First-principles data

Task: estimate the GGA-PBE result for K2Te (Fm-3m) (ε_[001] = +2%, uniaxial) (remark: doubtful).
Answer: hole mass (harmonic mean over directions) 2.435 m_e

Experimentally, CaC2 (P-1) has a volume of 16.32 Å³/atom (diffraction).
Task: estimate the LDA result for CaC2-I (I4/mmm).
Answer: volume 14.8 Å³ per atom